Simulation summary

La2NF (R-3m) by r²SCAN → volume 18.4 Å³ per atom
MnCa2As2 (Cmc21) by r²SCAN → volume 24.4 Å³ per atom
AuTh2 (I4/mcm) by r²SCAN → volume 28.0 Å³ per atom; vs lab value: volume 27.79 Å³/atom (diffraction)
ZrCuSiAs-type FeCaAsH by r²SCAN → volume 15.9 Å³ per atom
Rb2ThBr6 (P21/c) by r2SCAN+rVV10 → volume 37.2 Å³ per atom
NiY2C2 (I4/mmm) by r²SCAN → volume 15.8 Å³ per atom
ZnCaPF (P4/nmm) by HSE → volume 16.6 Å³ per atom
In4HfPa2 (P4/mbm) by r²SCAN → volume 26.0 Å³ per atom
Ga2InSe3 (Cm) by r2SCAN+rVV10 → volume 26.2 Å³ per atom
Ni4Be3Ge (Im-3m) by r²SCAN → volume 9.7 Å³ per atom
Na2CO3 (Cc) by PBE0 → volume 11.6 Å³ per atom; vs lab value: Na2CO3 (C2/m): volume 11.39 Å³/atom (110 K, diffraction)
titanite (TiCaSiO5) (C2/c) by r²SCAN → volume 11.5 Å³ per atom; vs lab value: volume 11.43 Å³/atom (diffraction)